| Crystal | Symmetry | System | Method | Remark | Theoretical band gap E_g [eV] | lab value |
|---|---|---|---|---|---|---|
| trigonal Co2AuCu3Sn6 intermetallic | No. 149 | +1.2% strain applied along the [11-20] axis | DFT-PBEsol | - | 0.00 | - |
| trigonal H2CdO2 | No. 164 | +1% (0001) biaxial strain, out-of-plane dimension fixed | HSE06@PBE | - | 3.26 | H2CdO2 (P-3m1): band gap 4.45 eV (nanostructure, 40 nm, optical absorption) |
| rhombohedral InBN2 | No. 160 | - | HSE06@PBE | - | 1.80 | - |
| orthorhombic CuGaCl4 (copper gallium chloride) | No. 65 | - | PBE+D3(BJ) | doubtful: the gap is so narrow that the bands may be crossed or inverted | 0.14 | - |
| monoclinic ordered Ge0.25Si0.75O2 | No. 5 | -1.6% strain applied along the [010] axis | DFT-PBEsol | - | 4.61 | - |
| tetragonal ordered Hf0.25Zr0.25Ti0.5O2 | No. 115 | - | DFT-PBE | - | 2.30 | - |
| hexagonal Pd6GeSi2 | No. 189 | +1% strain applied along the [11-20] axis | DFT-PBEsol | - | 0.00 | - |
| rhombohedral TlGa3AlP5 (thallium gallium aluminum phosphide) | No. 160 | - | DFT-r2SCAN | - | 0.98 | - |
| indium monotelluride | - | 2D sheet, with the lattice vectors of InSe | DFT-HSE06 | - | 1.79 | - |
| Zr4PtZn | C2/m | +3% uniaxial strain along [100], other dimensions held | WC | - | 0.00 | - |
| In2Al3As4Sb | R3m | +1.6% uniaxial strain along [11-20] | DFT-PBE | - | 0.26 | - |
| wurtzite AlN | P63mc | +0.5% biaxial strain in the (10-10) plane | DFT-PBE | - | 4.01 | unstrained AlN (adamantine, P63mc): band gap 6.2 eV (300 K) |
| trigonal NbWS2Te2 | No. 156 | +0.5% strain applied along the [1-100] axis | DFT-r2SCAN | - | 0.00 | - |
| monoclinic HfSnO4 (hafnium tin oxide) | No. 14 | - | HSE06@PBE | - | 4.36 | - |
| CaMgNH | I41md | +0.75% biaxial strain in the (100) plane | GLLB-SC | - | 3.75 | - |
| anhydrite (calcium sulfate) | No. 63 | -3% (010) biaxial strain | DFT-PBEsol | - | 6.27 | - |